Calculated properties

As measured, SrY2O4 (Pnma) has a volume of 14.58 Å³/atom (diffraction). Calculations on SrY₂O₄ (space group Cmcm) with r2SCAN yield a V/N of 15 Å³/atom.
Calculations on CuGeIrS₄ (space group Imma) with r2SCAN yield a V/N of 17 Å³/atom.
Calculations on Er₂Sn₂O₇ pyrochlore with r2SCAN yield a V/N of 13 Å³/atom.
Experimentally, CaPO3F·2H2O (P-1) has a volume of 10.41 Å³/atom (diffraction). With r2SCAN+rVV10, we obtain for CaPO₃F·2H₂O (space group P-1) a V/N of 10 Å³/atom.
Experimentally, Ag2BiO3 (Pnn2) has a volume of 15.10 Å³/atom (diffraction). With r2SCAN, we obtain for Ag₂BiO₃ (space group Pnn2) a V/N of 15 Å³/atom.
In experiments on Sb2O(SO4)2 (P41212), the volume is 14.23 Å³/atom (diffraction). Calculations on Sb₂O(SO₄)₂ (space group P4₁2₁2) with r2SCAN yield a V/N of 15 Å³/atom.
Calculations on SrAlSiN₃ (space group P2₁) with r2SCAN yield a V/N of 12 Å³/atom.
Calculations on AgInGeS₄ (space group I-4) with r2SCAN+rVV10 yield a V/N of 24 Å³/atom.
Calculations on Y₇Pt₃ (space group P6₃mc) with r2SCAN yield a V/N of 27 Å³/atom.
With r2SCAN, we obtain for AgCuPtO₄ (space group C2/m) a V/N of 12 Å³/atom.
Calculations on CuPtRhS₄ (space group Imma) with r2SCAN yield a V/N of 17 Å³/atom.
With r2SCAN, we obtain for Ca₂AgSbS₄ (space group Fmm2) a V/N of 23 Å³/atom.
With r2SCAN+rVV10, we obtain for HgCd₃S₄ (space group P-43m) a V/N of 25 Å³/atom.
In the lab, NaAg3S2 (Fd-3m) shows a volume of 19.66 Å³/atom (diffraction). With r2SCAN, we obtain for NaAg₃S₂ (space group Fd-3m) a V/N of 20 Å³/atom.
Calculations on Ba₅In₂O₂ (space group C2/m) with r2SCAN+rVV10 yield a V/N of 34 Å³/atom.
Calculations on Na3Nd2PaTe6 (space group C2/m) with r2SCAN+rVV10 yield a V/N of 32 Å³/atom.
Calculations on Cu₂CdGeTe₂S₂ (space group C2) with r2SCAN yield a V/N of 24 Å³/atom.
With r2SCAN+U, we obtain for ZnFeIrO₆ (space group P-31c) a V/N of 11 Å³/atom.
Calculations on YOs₂Si₂ (space group I4/mmm) with r2SCAN yield a V/N of 17 Å³/atom.
Experiment gives BaGa(BO3)F2 (P63/m) a volume of 12.54 Å³/atom (diffraction). With r2SCAN, we obtain for BaGa(BO₃)F₂ (space group P6₃/m) a V/N of 12 Å³/atom.
Calculations on SrAl₂Se₂S₂ (space group Cccm) with r2SCAN+rVV10 yield a V/N of 25 Å³/atom.
Measurements on Sr2V2O7 (P41) find a volume of 14.50 Å³/atom (diffraction). With r2SCAN, we obtain for alpha-Sr₂V₂O₇ (space group P-1) a V/N of 15 Å³/atom.
Calculations on KLiTiF6 (space group P312) with r2SCAN yield a V/N of 15 Å³/atom.
Calculations on Tb3Si2O6Cl5 (space group C2/m) with r2SCAN yield a V/N of 20 Å³/atom.
In experiments on CdO (Fm-3m), the volume is 12.95 Å³/atom (diffraction). With r2SCAN, we obtain for zinc blende CdO a V/N of 16 Å³/atom.
Calculations on Cu₃VTeS₃ (space group R3m) with r2SCAN yield a V/N of 21 Å³/atom.
With r2SCAN, we obtain for Li₂HfO₃ (space group C2/c) a V/N of 10 Å³/atom.
Calculations on K2SiP2 (space group Ibam) with r2SCAN+rVV10 yield a V/N of 27 Å³/atom.
Calculations on AgTi₃S₆ (space group P-31c) with r2SCAN yield a V/N of 20 Å³/atom.
Calculations on KMn(CO₃)F (space group P-6c2) with r2SCAN+U yield a V/N of 14 Å³/atom.
Calculations on Sb₂Se (space group P-3m1) with r2SCAN+rVV10 yield a V/N of 29 Å³/atom.
In experiments on CeSiO4 (I41/amd), the volume is 12.49 Å³/atom (diffraction). Calculations on zircon-type CeSiO₄ with r2SCAN yield a V/N of 13 Å³/atom.